{"compound": "HfSnS4(110) surface", "space_group": "#74", "system": "5.2 Å thick film", "method": "GLLB-SC", "calculated smallest direct gap [eV]": 2.591}
{"compound": "NaBiO2", "space_group": "P21/m", "system": "(001) surface, 6.5 Å film", "method": "DFT (PBE)", "remark": "doubtful: the cells may differ in a second way, such as a distortion that only some of them made, so their differences needn't come from the stated change", "electron affinity [eV]": 2.16}
{"compound": "ordered GaTe0.375Se0.125S0.5", "system": "freestanding sheet", "method": "DFT (PBE)", "remark": "doubtful", "electron affinity [eV]": 3.95}
{"compound": "PtPdS4", "space_group": "#10", "system": "freestanding sheet, layer count 2", "method": "PBE+D3(BJ)", "electron affinity [eV]": 5.28}
{"compound": "WGe2(001) surface", "space_group": "#139", "system": "4.1 Å thick film", "method": "r²SCAN+rVV10", "work function [eV]": 4.66}
{"compound": "ordered Li3Cd0.5Zn0.5", "space_group": "#166", "system": "gold-for-lithium substitution (next to 1 Cd, 10 Li and 3 Zn), sublattice concentration 1/24", "method": "DFT (PBEsol)", "lattice constant a [Å]": 4.523, "lattice constant c [Å]": 22.29, "mean distance from the doped site to its 14 nearest neighbours [Å]": 2.891, "change in volume per atom [%]": -1.917}
{"compound": "AlPS4(100) surface", "space_group": "#82", "system": "5.5 Å thick film", "method": "HSEsol", "calculated band gap [eV]": 4.03}
{"compound": "Nb(111) surface", "space_group": "#229", "system": "5.7 Å thick film", "method": "DFT (PBE)", "density of states within about 0.2 eV of the Fermi level [states/eV per atom]": 0.870}
{"compound": "Ag2S", "space_group": "#224", "method": "r²SCAN+D3(BJ)-ATM", "volume [Å³ per atom]": 25.8, "measured": "Ag2S (P21/c): volume = 18.95 Å³/atom (diffraction)"}
{"compound": "Ir2P", "space_group": "#225", "system": "gold-for-iridium substitution, sublattice concentration 1/16", "method": "optB88-vdW", "density of states within about 0.4 eV of the Fermi level [states/eV per atom]": 0.274}
{"compound": "TiZr2SiO8", "space_group": "#12", "method": "MACE-MPA-0 (machine-learned potential)", "elastic Debye temperature [K]": 695.0}
{"compound": "SnGeSi", "space_group": "Cm", "method": "DFT (PBEsol)", "shortest distance between two atoms other than H [Å]": 2.347}
{"compound": "Cd2HgF6(100) surface", "space_group": "#71", "system": "3.8 Å thick film", "method": "PBE+D3", "ionization potential [eV]": 7.37}
{"compound": "ordered AlAs0.25P0.25Sb0.5", "space_group": "#111", "method": "PET-MAD-S 1.6 (machine-learned potential)", "energy of mixing from Al2AsSb and Al2PSb in the P-4m2 structure [meV/atom]": 0.522}
{"compound": "ordered Sn0.5Ge0.5", "space_group": "#216", "method": "PET-OMat-S (machine-learned potential)", "shear modulus (Hill average) [GPa]": 26.83, "Young's modulus (Hill average) [GPa]": 66.67, "elastic constant C11 [GPa]": 67.00, "elastic constant C12 [GPa]": 31.19, "elastic constant C44 [GPa]": 35.20}
{"compound": "ordered Zr0.5Ti0.5GeSi", "space_group": "#5", "method": "DFT (PBEsol)", "shortest distance between two atoms [Å]": 2.618}
{"compound": "HfSiTe(100) surface", "space_group": "#129", "system": "3.7 Å thick film", "method": "r2SCAN meta-GGA", "work function [eV]": 4.43}
{"compound": "RuNiGe2", "space_group": "P21", "system": "(001) surface, 14.2 Å film", "method": "r2SCAN meta-GGA", "density of states within about 0.2 eV of the Fermi level [states/eV per atom]": 0.494}
{"compound": "HgSO4", "system": "aluminum-for-mercury substitution in a sheet, sublattice concentration 1/4", "method": "DFT (PBE)", "net spin moment of the cell [μB]": 1}
{"compound": "1T-HfS2", "space_group": "P-3m1", "system": "sheet, 3 layers", "method": "optB86b-vdW", "mean electron mass [electron masses]": 0.44}
{"compound": "NbSnS4", "space_group": "#10", "system": "freestanding sheet, thickness 1 layer", "method": "DFT (PBEsol)", "density of states within about 0.2 eV of the Fermi level [states/eV per atom]": 0.448}
{"compound": "ordered Ta0.4Nb0.6N", "space_group": "#187", "system": "neutral vacant niobium site (site 2 of 2), pure-element reservoirs, 40-atom supercell", "method": "DFT (PBEsol)", "defect formation energy [eV]": 4.00}
{"compound": "Al2NP", "space_group": "#160", "method": "MACE-MPA-0+D3(BJ) (machine-learned potential)", "energy of formation [eV per atom]": -0.81}
{"compound": "Hf2S", "space_group": "#194", "method": "revPBE", "density of states within about 0.2 eV of the Fermi level [states/eV per atom]": 0.434}